[HSE06+D3] Cs2CO3 (P2_1/c): ΔEf = -1.89 eV atom⁻¹; vs measured: formation enthalpy = -1139.7 kJ/mol, or -1.9687 eV/atom (298 K)
[B3LYP] mullite-type Bi2Ga4O9: ΔEf = -1.75 eV atom⁻¹
[BLYP] orthorhombic CsPbBr3 (Pnma): C33 = 20.3 GPa, C44 = 4.9 GPa, C66 = 5.8 GPa
[RPBE] cubic pyrochlore Cd2Re2O7: atomic volume = 12.9 Å^3/atom; vs measured: volume = 12.13 Å³/atom (diffraction)
[DFT-r2SCAN] α-CsCl (Pm-3m): C33 = 37.1 GPa, C44 = 9.0 GPa, C66 = 9.0 GPa; vs measured: C44 = 8.08 GPa (single crystal, 300 K)
[revPBE+D3] MgGa2S4 (C2/c): atomic volume = 20.1 Å^3/atom; vs measured: volume = 20.81 Å³/atom (diffraction)
[PBE0] rock-salt BaO (Fm-3m): static relative permittivity = 61.4; vs measured: static permittivity = 34 (rocksalt)
[revTPSS] rock-salt TaC: lattice parameter a = 4.448 angstrom; vs measured: a = 4.455 Å (B1 (NaCl), MC_x)
[PBE0] chalcopyrite AgInSe2 (I-42d): lattice parameter a = 6.164 angstrom, unit-cell edge length c = 11.883 angstrom; vs measured: a = 6.095, c = 11.69 Å (chalcopyrite, 298 K)
[LAK] Ga4SnS7 (Pc): computed Eg = 2.93 eV; vs measured: band gap = 3.1 eV (monoclinic)
[PET-OMAD, harmonic, on a structure that the potential relaxed and DFT didn't] PbF2 (Fm-3m) (remark: without LO-TO splitting): top zone-centre optical mode = 239 cm^-1; vs measured: highest zone-centre phonon = 257 cm⁻¹ (300 K, Raman scattering)
[DFT-PBEsol] ferroelectric LiNbO3, on the r2SCAN structure (remark: on the structure from r²SCAN): electronic contribution to the dielectric constant = 5.36; vs measured: electronic permittivity = 4.5 (single crystal, at 1060 nm, square of refractive index at 1.06 um)
[DFT-PBE] La2Hf2O7 pyrochlore: highest phonon frequency as q → 0 including the nonanalytic term = 728 cm^-1
[HSEsol] Ni3(BO3)2 (Pnnm) (remark: in its own antiferromagnetic order): magnetic moment = 0.00 μB/atom
[r²SCAN+rVV10] Eu3Sb4S9 (Pnma): magnetic moment = 1.29 μB/atom
[DFT-HSE06] RbSb (P2_12_12_1): lattice parameter a = 7.249 angstrom, b lattice parameter = 7.477 angstrom, unit-cell edge length c = 12.939 angstrom; vs measured: a = 7.315, b = 7.197, c = 12.815 Å (on the paper's own axes)
[SCAN] defect chalcopyrite HgIn2Te4: lattice parameter a = 6.301 angstrom, unit-cell edge length c = 12.515 angstrom; vs measured: a = 6.186, c = 12.37 Å (defect chalcopyrite, 298 K, structure assignment uncertain)
[r²SCAN+U with independent particles and HSE06's gap, at 589 nm] corundum-type Cr2O3, on the r2SCAN+U structure: RI = 2.33, optical anisotropy Δn = 0.0364; vs measured: refractive index = 2.5 (at 589.3 nm, 293 K)
[HSEsol] MgTa2O6 (P42/mnm): static relative permittivity = 28.7; vs measured: static permittivity = 28 (powder, microwave dielectric measurement)
[optB88-vdW] monoclinic CuF2: ΔEf = -1.68 eV atom⁻¹; vs measured: formation enthalpy = -542.7 kJ/mol (298 K)
[revPBE] A15 Zr3Au: ΔEf = -0.35 eV atom⁻¹
[RPBE] szomolnokite (FeSO4·H2O) (C2/c) (remark: in its own antiferromagnetic order): magnetic moment = 0.00 μB/atom
[r²SCANh] HoMnO3 (P63cm) (remark: 4f levels left out): computed minimum direct band gap = 2.10 eV; vs measured: optical gap = 1.35 eV (powder, absorption edge)
[r²SCAN+rVV10] spinel LiTi2O4 (Fd-3m): ΔEf = -3.14 eV atom⁻¹